At the MACE-MPA-0 (machine-learned potential) level, ScSn3Ge4 (space group No. 221) shows a lowest optical-branch frequency at the BZ center (negative for an imaginary mode) of -58.91 cm^-1.

According to LDA, a nanosheet of indium monoselenide has a valence band maximum below the vacuum level of 6.14 eV.

According to PBEsol+D3, SnGeSi2O8 (space group No. 35) ((100)-plane biaxial strain: +0.8%) has a computed band-gap energy of 2.02 eV.

At the r2SCAN level, ellisite (Tl3AsS3) shows a cell volume per atom of 27.6 Å3/atom. In the lab, it shows a volume of 26.41 Å³/atom (diffraction).

According to PW91, Pd2AuAg (space group No. 12) has a Fermi-level density of states of 0.570 states/eV per atom and an average band velocity magnitude at EF of 5.294 10⁵ m/s.

According to revTPSS, AuCu3Sn4 (space group No. 10) (remark: doubtful: it includes the strain energy of another functional's geometry) has a formation enthalpy of -0.11 eV atom⁻¹.

At the MS2 level, TiPd2Hg (space group No. 225) (keeping the TiPd2Zn lattice) shows a density of states N(E) averaged over approximately EF ± 0.2 eV of 0.655 states/eV per atom and an average band velocity magnitude at EF of 4.300 10⁵ m/s.

At the LDA level, B12PbSi (space group No. 123) (remark: doubtful) shows an electron band mass of 0.30 m₀.